First-principles data

When O4SiTi in F-43m is calculated with MACE-MPA-0 (machine-learned potential), the mean atomic volume is 20.9 Å³ per atom.
When La6OSTe4 in C2/m (at 8 GPa) is calculated with DFT-HSE06, the mean atomic volume is 26.3 Å³ per atom.
We ran SevenNet-0 (machine-learned potential) on BiNaO6Sc2 in R3 (at 8 GPa) and found that its mean atomic volume is 12.4 Å³ per atom.
We ran DFT-PBEsol on NiPt2Ru3 in P4/mmm (-0.75% biaxial strain in the (100) plane) and found that its mean atomic volume is 13.3 Å³ per atom.
We ran PET-OMAD-S (machine-learned potential) on Ba2CuO3 in Immm and found that its mean atomic volume is 16.7 Å³ per atom.
When Ag2HgS3SeSn in Cm (-1% uniaxial strain along [010]) is calculated with DFT-PBEsol, the mean atomic volume is 24.6 Å³ per atom.
When Al3Ca3CoCu2Sr3 in Cm (at 2 GPa) is calculated with PET-OMat-S (machine-learned potential), the mean atomic volume is 28.5 Å³ per atom.
When AsNi6Si in P4/mmm is calculated with TM, the mean atomic volume is 10.7 Å³ per atom.
When CuLaO3 in Ama2 is calculated with DFT-HSE06, the mean atomic volume is 13.8 Å³ per atom. Experimentally, CuLaO3 (P4/mmm) has a volume of 11.59 Å³/atom (diffraction).
We ran r2SCAN+rVV10 on AlAs2In3Sb2 in Cmm2 and found that its mean atomic volume is 29.8 Å³ per atom.
When CSn5 in P3m1 is calculated with DFT (LDA), the mean atomic volume is 26.8 Å³ per atom.
We ran DFT-HSE06 on CoS in F-43m and found that its mean atomic volume is 14.7 Å³ per atom. In the lab, CoS (P63/mmc) shows a volume of 12.66 Å³/atom (diffraction).
We ran SevenNet-l3i5 (machine-learned potential) on IrLiNiZr in F-43m and found that its mean atomic volume is 14.8 Å³ per atom.
When As2Rb2Sn in Ibam is calculated with DFT-HSE06, the mean atomic volume is 37.1 Å³ per atom. As measured, it has a volume of 36.15 Å³/atom (diffraction).
When CuRu5W2 in Amm2 is calculated with DFT-r2SCAN, the mean atomic volume is 13.8 Å³ per atom.
When SnGe3O8 in P2/m is calculated with DFT-PBEsol, the mean atomic volume is 10.1 Å³ per atom.